DFT results

PBEsol gives ordered Sn0.5Ge0.25Si0.25 (space group #160) (+1.2% biaxial strain in the (0001) plane) an atomic volume of 28.7 Å3/atom.

MACE-MPA-0 (machine-learned potential) gives CoPt2NiSi4 (space group #6) (-2% biaxial strain in the (010) plane) an atomic volume of 13.4 Å3/atom.

r2SCAN predicts that AuMg (space group #194) has an atomic volume of 20.6 Å3/atom. Experiment gives AuMg (Pm-3m) a volume of 17.31 Å³/atom (diffraction).

MACE-MPA-0 (machine-learned potential) gives La2ScAlO6 (space group #123) an atomic volume of 12.3 Å3/atom.

MS2 predicts that WCoNi2Si8 (space group #10) has an atomic volume of 13.7 Å3/atom.

PBEsol gives PZO (space group #38) (+0.8% biaxial strain in the (001) plane) an atomic volume of 14.6 Å3/atom. When unstrained PbZrO3 (Amm2) is measured, the volume is 14.36 Å³/atom (diffraction).

PBE+D3(BJ) gives ordered Mg0.75Zn0.25O (space group #166) an atomic volume of 9.4 Å3/atom.

LDA gives RuCo (space group #10) (remark: doubtful) an atomic volume of 11.5 Å3/atom.

GFN1-xTB (tight binding) gives NbMoSe4 (space group #51) (at 2 GPa) an atomic volume of 18.0 Å3/atom.

PBEsol gives Fe13Sn3 (space group #221) (at 2.5 GPa) an atomic volume of 12.4 Å3/atom.

PBE gives Pb3Cd3S2Se4 (space group #99) (+0.8% biaxial strain in the (110) plane) an atomic volume of 26.5 Å3/atom.

PBE gives InGaNSb (space group P3m1) (+2% biaxial strain in the (0001) plane) an atomic volume of 23.4 Å3/atom.

PBE predicts that spinel cadmium indium selenide (+0.8% uniaxial strain along [111]) has an atomic volume of 27.8 Å3/atom.

WC gives Co2HfSi2 (space group I4/mmm) (+2.4% uniaxial strain along [001]) an atomic volume of 13.2 Å3/atom.

MACE-MPA-0 (machine-learned potential) gives Fe5Pt3Ni2 (space group #123) (at 5 GPa) an atomic volume of 12.9 Å3/atom.

PBE predicts that Ba2SrTi3O9 (space group #8) (-1% biaxial strain in the (001) plane) has an atomic volume of 12.8 Å3/atom.

PBEsol predicts that InBSeF4 (space group #216) has an atomic volume of 13.5 Å3/atom.

GFN1-xTB (tight binding) predicts that TaW2MoSe8 (space group #25) (+2% biaxial strain in the (010) plane) has an atomic volume of 19.4 Å3/atom.

r2SCAN gives Ti3Hf2C2N3 (space group #160) (-2.4% biaxial strain in the (0001) plane) an atomic volume of 10.3 Å3/atom.

MACE-MPA-0 (machine-learned potential) gives bismuth tantalate (space group #65) an atomic volume of 14.6 Å3/atom. In experiments on BiTaO4 (Pnna), the volume is 13.72 Å³/atom (diffraction).

PBEsol predicts that InGa2AlSb4 (space group Pmm2) (-2.25% biaxial strain in the (100) plane) has an atomic volume of 29.3 Å3/atom.

PET-OMat-S (machine-learned potential) gives MgZn2Te3 (space group P3m1) (-0.8% biaxial strain in the (11-20) plane) an atomic volume of 30.9 Å3/atom.

r2SCAN+D3(BJ) gives ordered Bi2Se0.5Te2.5 (space group #8) (at 4 GPa) an atomic volume of 30.0 Å3/atom.

PW91 gives LiGaGe-type lithium zinc antimonide an atomic volume of 20.6 Å3/atom.

r2SCAN gives MgZnHgTe3 (space group #44) (-1% biaxial strain in the (001) plane) an atomic volume of 32.3 Å3/atom.

PET-OMat-S (machine-learned potential) gives CaCu5-type YCu5 (-1.5% biaxial strain in the (0001) plane) an atomic volume of 14.6 Å3/atom. As measured, unstrained YCu5 (P6/mmm) has a volume of 14.81 Å³/atom (diffraction).

LDA predicts that Cd4HgTe5 (space group Imm2) (+1% uniaxial strain along [100]) has an atomic volume of 33.4 Å3/atom.

PBE predicts that tetratantalum hafnium pentacarbide (space group #71) (+0.5% uniaxial strain along [001]) has an atomic volume of 11.5 Å3/atom.

PBE predicts that Pb2TiSnO6 (space group #25) (-1% biaxial strain in the (001) plane) has an atomic volume of 14.0 Å3/atom.

MACE-MPA-0 (machine-learned potential) predicts that GaAl4As5 (space group Cm) has an atomic volume of 23.4 Å3/atom.

PBEsol predicts that Ba3P6N8O6 (space group #147) has an atomic volume of 13.1 Å3/atom. In the lab, it shows a volume of 13.03 Å³/atom (297 K, diffraction).

PBE gives B3NP2 (space group P3m1) an atomic volume of 9.9 Å3/atom.